## Sn5S4Se (space group Immm)
HSE06@PBE results
remark: doubtful: the step to a band edge, which was taken from another method's bands, may not hold here
calculated band gap Eg: 0.27 eV
lab value: SnS0.8Se0.2 (alloy, orthorhombic, Pnma): smallest direct gap = 1.2 eV (film, UV-Vis transmission)

## perovskite KMgF3 (space group Pm-3m)
WC results
calculated band gap Eg: 7.10 eV

## rock-salt cesium chloride, under an applied pressure of 1.5 GPa
HSE06@PBE results
calculated band gap Eg: 6.42 eV
lab value: CsCl (Pm-3m) at ambient pressure: band gap = 8.3 eV

## Ba2TaTiO6 (space group Fm-3m)
TPSS results
calculated band gap Eg: 0.00 eV

## ordered Cu2Sn0.5Si0.5O4 (space group P2/m), -1.5% (001) biaxial strain
PBE results
calculated band gap Eg: 0.00 eV

## BeSc2P2S (space group P-6m2), under an applied pressure of 6 GPa
PBE0 results
calculated band gap Eg: 1.47 eV

## Ag4CuAuIn2 (space group Pmm2)
WC results
calculated band gap Eg: 0.00 eV

## ordered Sn0.75Si1.25C (space group P3m1)
LAK results
calculated band gap Eg: 0.00 eV

## CdInAlSe4, nanosheet
HSE06@PBE results
calculated band gap Eg: 1.20 eV

## aluminum arsenide (space group P6_3mc), keeping the AlP lattice
HSE06@PBE results
calculated band gap Eg: 2.33 eV
lab value: unstrained AlAs (F-43m): band gap = 2.17 eV (300 K)

## CdZnS2 (space group P63mc), -1% biaxial strain in the (10-10) plane
PBEsol results
calculated band gap Eg: 1.29 eV

## PbSi7 (space group Pm)
r2SCAN results
calculated band gap Eg: 0.00 eV